With PET-OMat-S (machine-learned potential), we obtain for monoclinic intermetallic LiAg2 [P2/m, No. 10] a volume of 16.7 Å³ per atom. Calculations on PdSeS [P213] with DFT (PBE) yield a volume of 19.1 Å³ per atom. With r2SCAN+D3(BJ), we obtain for CdCl2 [R-3m] a volume of 24.7 Å³ per atom. In the lab, it shows a volume of 24.94 Å³/atom (diffraction). With DFT (PBEsol), we obtain for orthorhombic intermetallic LaIn2Ga4 [Cmm2, No. 35] a volume of 21.9 Å³ per atom.